Simulation summary

| compound | space group | system | lab value | functional | remark | magnetization M [μB per atom] |
|---|---|---|---|---|---|---|
| L10 FeNi | P4/mmm | - | Fe0.5Ni0.5 (alloy, Fm-3m): saturation moment per atom 1.69 μB (experimental value quoted from Swartzendruber et al.) | GGA-PBE | - | 1.63 |
| TiCoCu2 | Pmmm | - | - | LDA | - | 0.06 |
| orthorhombic BCoFe | Fmmm | (110)-oriented surface, 5.3 Å slab | - | GGA-PBEsol | - | 1.07 |
| CrSe8Ta3 | - | two-dimensional structure | - | LDA | - | 0.12 |
| hexagonal AsBiMn2 | P-6m2 | (11-20)-oriented surface, 7.6 Å slab | - | WC | - | 1.59 |
| bcc Fe | Im-3m | (001)-oriented surface, 7.2 Å slab | - | GGA-PBE | - | 2.57 |
| cubic CdNi4O8Zn | F-43m | - | - | GGA-PBEsol | - | 0.28 |
| monoclinic Co3IrPd | P2/m | - | - | RPBE | - | 1.20 |
| R-MnO2 | - | (100)-oriented surface, 9.0 Å slab | - | LDA | not the ground state | 1.00 |
| rock-salt NiO | - | (001)-oriented surface, 12.6 Å slab | - | GGA-PBE | not the ground state | 0.81 |
| orthorhombic NbO4V | Imm2 | - | - | GGA-PBEsol | - | 0.33 |
| monoclinic MnPtS4 | P2/m | two-dimensional structure, layer number N = 1 | - | LDA (VWN)+U | - | 0.50 |
| orthorhombic CoNiPt2 | Pmmm | - | - | GGA-PBEsol | - | 0.84 |
| Fe3MnPtNi | P4mm | (110) surface, 7.2 Å film | - | GGA-PBEsol | doubtful | 1.47 |
| CrB | Cmcm | (001) surface, 8.7 Å film | - | r²SCAN | doubtful | 0.25 |
| trigonal AlCo3Fe2 | P-3m1 | - | - | GGA-PBE | - | 1.61 |
| tetragonal MnRbSb | P4/nmm | (100)-oriented surface, 6.9 Å slab | - | GGA-PBEsol | not the ground state | 1.00 |
| monoclinic Cr5S3Te5 | Cm | - | - | GGA-PBE | - | 1.08 |
| cubic BaNiO6SrW | F-43m | - | - | LDA | - | 0.20 |
| B20 MnSi | P213 | (001) surface, 8.9 Å film | - | r²SCAN | - | 1.02 |
| CoPd5I2 | I4/mmm | sheet, 2 layers | - | rVV10 | - | 0.48 |
| Ru2Rh4CoPtAl8 | I4mm | - | - | r²SCAN | - | 0.05 |
| Co5Fe2 | - | (100) thin film, film thickness ~8 Å, {310}-oriented with respect to the parent cubic axes, Mn in place of the outermost Fe | - | GGA-PBE | - | 2.16 |
| Fe3Sn | - | (0001) thin film, thickness of about 8 Å, with substitution of the outermost Sn by Re | - | WC | doubtful | 1.28 |
| trigonal CdMn3Te4 | P-3m1 | (10-10)-oriented surface, 11.0 Å slab | - | r²SCAN | not the ground state | 1.81 |
| rhombohedral Co3IrW2 | R-3m | - | - | rVV10 | doubtful: the result may owe much to the strain of another method's geometry | 0.33 |
| cubic Co2HfSc | Fm-3m | (110)-oriented surface, 8.9 Å slab | - | GGA-PBE | - | 0.03 |
| Fe2Ni3 | - | (001) film, about 13 Å thick ({110} on the underlying cubic axes), with Pt for the outermost Ni | - | GGA-PBE | - | 1.48 |
| rhombohedral KS2Ti | R-3m | - | - | GGA-PBE | - | 0.24 |
| monoclinic Ni5Pt | C2/m | - | - | GGA-PBEsol | - | 0.60 |
| tetragonal Fe2NNiO | I4mm | (110)-oriented surface, 4.0 Å slab | - | GGA-PBE | - | 1.15 |
| B2 CoFe | Pm-3m | (110)-oriented surface, 9.9 Å slab | - | LDA | - | 2.20 |